{"compound": "Cu2In2SeS3", "space_group": "C2", "method": "PET-OMat-S (machine-learned potential)", "formation enthalpy [eV atom⁻¹]": -0.48}
{"compound": "Zr3CoBi", "space_group": "P2_1/m, No. 11", "method": "r2SCAN+rVV10", "formation enthalpy [eV atom⁻¹]": -0.36}
{"compound": "Sc4GeTe3", "space_group": "Cmmm, No. 65", "system": "I substituting for Te (site 2 of 2), 1 in 12", "method": "HSE06 hybrid DFT", "remark": "doubtful: it includes the strain energy of another functional's geometry", "ΔE_sub [eV]": 1.45}
{"compound": "PrFeSi", "space_group": "P4/nmm, No. 129", "method": "PET-OMat-S (machine-learned potential)", "remark": "doubtful: it relaxed to a cell whose proportions differ from the given one's by over 8%", "formation enthalpy [eV atom⁻¹]": -0.56}
{"compound": "La2CoNiO6", "space_group": "R-3, No. 148", "method": "HSE12s", "computed VBM–CBM gap [eV]": 1.14}
{"compound": "SrAgIn", "space_group": "P-62m", "system": "(10-10) surface, 20.2 Å film", "method": "DFT (PBEsol)", "vacuum work function [eV]": 2.66}
{"compound": "YbPdTl", "space_group": "P31m, No. 157", "system": "Ga substituting for Tl, 1 in 9", "method": "r2SCAN meta-GGA", "remark": "doubtful", "DOS near E_F (about ±0.4 eV) [states/eV per atom]": 3.769}
{"compound": "Co3TeO6", "space_group": "R3, No. 146", "experimental value": "ordered moment 2.87 μB (for Co, 1.5 K, neutron powder diffraction)", "method": "DFT (PBEsol)", "remark": "not the ground state", "DOS near E_F (about ±0.4 eV) [states/eV per atom]": 0.870, "maximum site-projected spin moment [μB]": 2.556}
{"compound": "HfZrGa6", "space_group": "P4/mmm", "system": "neutral Hf-on-Ga antisite (next to 8 Ga and 4 Zr), 32-atom cell, from the pure elements", "method": "r2SCAN meta-GGA", "E_form [eV]": -0.05}
{"compound": "TiCrIr6", "space_group": "P-6m2, No. 187", "system": "Au substituting for Ir (site 2 of 2), 1 in 18", "method": "DFT (PBEsol)", "ΔE_sub [eV]": 1.19}
{"compound": "InAl5P2As4", "space_group": "P3m1, No. 156", "system": "neutral antisite Al on the In sublattice, 48-atom cell, from the pure elements", "method": "vdW-DF2", "remark": "doubtful: it includes the strain energy of another functional's geometry", "E_form [eV]": -1.84}
{"compound": "Al4HfZr2C6", "space_group": "R3m, No. 160", "system": "neutral Hf vacancy defect, 52-atom cell, from the pure elements", "method": "r2SCAN+SOC", "remark": "doubtful: it includes the strain energy of another functional's geometry", "E_form [eV]": 9.16}
{"compound": "BaBiSe3", "space_group": "P-1, No. 2", "experimental value": "BaBiSe3 (orthorhombic BaBiSe3 type, P212121): band gap 0.9 eV (powder, 300 K, diffuse reflectance)", "method": "DFT (PBEsol)", "computed width of the largest electronic gap close to E_F [eV]": 0.927, "computed E_LUMO − E_HOMO [eV]": 0.927}
{"compound": "SrMgZn (11-20)", "space_group": "P-6m2, No. 187", "system": "7.2 Å film", "method": "DFT (PBEsol)", "vacuum work function [eV]": 3.04}
{"compound": "ScInGaN3", "space_group": "C2, No. 5", "system": "neutral Ga vacancy defect (site 1 of 2), 36-atom cell", "method": "r2SCAN meta-GGA", "average displacement of first-nearest-neighbor atoms away from the defect site [Å]": 0.162, "maximum displacement of a host atom from its unrelaxed position [Å]": 0.202}
{"compound": "NbMo3Se4Te4", "space_group": "P3m1, No. 156", "system": "vanadium substituting for Mo (next to 6 Se), 1 in 9", "method": "MS0", "remark": "doubtful: it includes the strain energy of another functional's geometry", "ΔE_sub [eV]": -0.04}
{"compound": "Ta3VCr7Al", "space_group": "P3m1, No. 156", "system": "neutral Ta vacancy defect (next to 1 Al, 12 Cr and 3 Ta), 36-atom cell, from the pure elements", "method": "DFT (PBEsol)", "E_form [eV]": 5.24}
{"compound": "Ag2Cu3Al", "space_group": "P2/m, No. 10", "method": "HSE06 hybrid DFT", "remark": "doubtful: it includes the strain energy of another functional's geometry", "formation enthalpy [eV atom⁻¹]": -0.04}
{"compound": "Ca2SnS4", "space_group": "Pbam, No. 55", "method": "DFT (PBEsol)", "formation enthalpy [eV atom⁻¹]": -1.43}
{"compound": "MgZn2O3", "space_group": "P-3m1, No. 164", "method": "r2SCAN meta-GGA", "volume [Å^3/atom]": 9.6}
{"compound": "Cr3Si-type Ta3Pt", "method": "HSE06 hybrid DFT", "DOS near E_F (about ±0.4 eV) [states/eV per atom]": 0.808}
{"compound": "ScZr2Bi", "space_group": "Cmcm, No. 63", "method": "BEEF-vdW", "DOS near E_F (about ±0.2 eV) [states/eV per atom]": 0.970}
{"compound": "ordered W0.4Mo0.6Se2", "space_group": "Cm, No. 8", "system": "2D form, 1 layer", "method": "r2SCAN+D3(BJ)", "ionization potential [eV]": 5.46}
{"compound": "CsAsF4", "space_group": "C2, No. 5", "method": "DFT (PBEsol)", "Debye temperature (elastic) [K]": 116.2}
{"compound": "CoNi2Ga6", "space_group": "P-3m1, No. 164", "system": "neutral interstitial He, 36-atom cell", "method": "r2SCAN+rVV10", "remark": "doubtful: the cell's symmetry or starting geometry may have kept it from a lower structure", "DOS near E_F (about ±0.4 eV) [states/eV per atom]": 0.435}
{"compound": "Sr2Ni4Mg3Zn3", "space_group": "Cmmm, No. 65", "method": "PET-OMat-S (machine-learned potential)", "formation enthalpy [eV atom⁻¹]": -0.15}
{"compound": "CuCrS2", "space_group": "R3m", "system": "neutral Cr vacancy, 28-atom cell", "method": "DFT (PBEsol)", "average displacement of first-nearest-neighbor atoms away from the defect site [Å]": 0.023, "maximum displacement of a host atom from its unrelaxed position [Å]": 0.225}
{"compound": "InBiO2", "system": "(10-10) slab, about 9 Å thick (on the ordered crystal's own axes), with Au for the outermost Bi", "method": "HSE06 hybrid DFT", "computed VBM–CBM gap [eV]": 0.00}
{"compound": "Cu2CdGeS4", "space_group": "I-42m", "experimental value": "Cu2CdGeS4 (orthorhombic, Pmn21): band gap 2.05 eV", "method": "SCAN+rVV10", "computed VBM–CBM gap [eV]": 0.66}
{"compound": "In4AlPAs4 (100)", "space_group": "I-4m2, No. 119", "system": "6.3 Å film", "method": "r2SCAN meta-GGA", "surface energy [J/m^2]": 0.69}
{"compound": "SrVCoP2", "space_group": "I-4m2", "system": "(100) surface, 3.8 Å film", "method": "HSE06 hybrid DFT", "net magnetic moment μ [μB per atom]": 0.80}
{"compound": "FeNi5 (110)", "space_group": "P4/mmm, No. 123", "system": "5.2 Å film", "method": "r2SCAN meta-GGA", "surface energy [J/m^2]": 2.54}